DFT results

PBEsol gives Hg3PI3 (Pm) a calculated band gap of 0.67 eV.
HISS predicts that V3Fe2Pt (No. 156) (with the lattice vectors of Mn3Fe2Pt) has a calculated band gap of 0.00 eV.
PBEsol gives Sc4AsTeSe3 (No. 2) (P-1 site ordering, fraction of unlike pairs = 44%) a calculated band gap of 0.00 eV.
PBEsol gives NiIn4Ag (No. 123) a calculated band gap of 0.00 eV.
HSE06 predicts that YAu2Al2 (No. 139) has a calculated band gap of 0.00 eV.
DD-PBE0 predicts that Sb2Si3S9 (No. 176) ((0001) biaxial strain, ε∥ = +2%, ε⊥ = 0) has a calculated band gap of 2.93 eV.
r2SCAN predicts that FeIn2SnO6 (No. 146) (remark: doubtful: the run may have ended in a false, metastable or unconverged electronic or spin state) has a calculated band gap of 0.00 eV.
r2SCAN predicts that Cs2Sn2O5 (No. 12) has a calculated band gap of 2.05 eV.
rMS-RPBEl predicts that Pb3HgTe4 (No. 123) (pressure: 6 GPa) has a calculated band gap of 0.00 eV.
PBEsol+DMFT gives NiAg2Al3 (No. 156) a calculated band gap of 0.00 eV.
HSE06 predicts that Y4InGaN2 (P-6m2) has a calculated band gap of 0.00 eV.
HSE06 predicts that Sc2GaAlN4 (No. 82) has a calculated band gap of 3.98 eV.
PBEsol predicts that Sr2Pd3ZnGe4 (No. 115) has a calculated band gap of 0.00 eV.
rSCAN gives Ta3Nb2VAs3P3 (C2) (+1.5% uniaxial strain along [001]) a calculated band gap of 0.00 eV.
DD-RSH-CAM gives LaLuAl2O6 (No. 164) a calculated band gap of 6.42 eV.
vdW-DF-cx gives Re4Fe2PtPd3 (No. 99) a calculated band gap of 0.00 eV.
r2SCAN gives Sr2In6Ga (No. 164) (with the lattice vectors of Sr2In6Sn) a calculated band gap of 0.00 eV.
PBE0 predicts that AgIn3As2Te2 (No. 115) (remark: doubtful: the run may have ended in a false, metastable or unconverged electronic or spin state) has a calculated band gap of 0.00 eV.
HSE03 predicts that Ca3SiO (No. 74) has a calculated band gap of 0.48 eV. Measurements on it find a band gap of 0.87 eV (powder, diffuse reflectance).
rev-vdW-DF2 predicts that Sb2Se2Te (No. 160) (strained +2.25% in shear between [11-20] and [1-100]) has a calculated band gap of 0.25 eV.
WC gives Pb2Sn3O8 (C2/m) a calculated band gap of 2.18 eV.
rev-vdW-DF2 gives Mo3S3Se2Te (No. 8) a calculated band gap of 0.78 eV.
OFR2 predicts that Au5Sn (No. 155) (-3% isotropic strain within the (11-20) plane) has a calculated band gap of 0.00 eV. Measurements on unstrained Au5Sn (R32) find a band gap of 0 eV (a metal, no gap).
evGW@r2SCAN predicts that C12H14Cl2N2O8 (P-1) has a calculated band gap of 7.16 eV.